Simulation summary

Calculations on a (311)-oriented spinel CdCr2S4 surface (Fd-3m, No. 227) with r2SCAN meta-GGA (remark: may be polar) yield a specific surface energy of 0.88 J/m^2. Calculations on the (21-2) surface of monoclinic N2O4 (P21/c) with r²SCAN+rVV10 yield a specific surface energy of 0.16 J/m^2. Calculations on Li2FeF4 (Pbam, No. 55) with the RPA on two polymorphs yield a RPA correction to the energy difference E − E_start of 0.0 meV atom⁻¹ and an energy with respect to the starting phase in the random-phase approximation of 0.0 meV atom⁻¹. Calculations on YThAu2InSn (P-4m2, No. 115) with r2SCAN meta-GGA yield a net magnetic moment μ of 0.00 μB/atom. Calculations on BaSrInF7 (Pnma, No. 62) with r2SCAN meta-GGA yield a calculated E_g^dir of 5.83 eV. Calculations on CrSi (I41md, No. 109) with r2SCAN meta-GGA yield a mean atomic volume of 12.7 Å³ per atom. Measurements on CrSi (P213) find a volume of 12.33 Å³/atom (diffraction). With r2SCAN meta-GGA, we obtain for Cu4ZrO4 (R-3m, No. 166) a net magnetic moment μ of 0.00 μB/atom. With r²SCAN+rVV10, we obtain for BiSc2F3 (Amm2) a heat of formation of -3.04 eV/atom.